First-principles data

| compound | space group | case | expt. | functional | remark | formation energy [eV/atom] |
|---|---|---|---|---|---|---|
| Hf4VS8Se2 | Cm, monoclinic | atomically thin sheet, 1 layer | - | r2SCAN+D3(BJ) | - | -1.55 |
| AlB2-type MgB2 | P6/mmm | - | formation enthalpy = -55.66 kJ/mol (calorimetry) | r2SCAN | - | -0.18 |
| As2Sb2Te2Se | P21/m | - | - | PET-MAD-S 1.6 (machine-learned potential) | doubtful: it includes the strain energy of another functional's geometry | -0.02 |
| Ta2W3Mo4 | P-3m1, trigonal | - | - | PET-OMat-S (machine-learned potential) | - | -0.12 |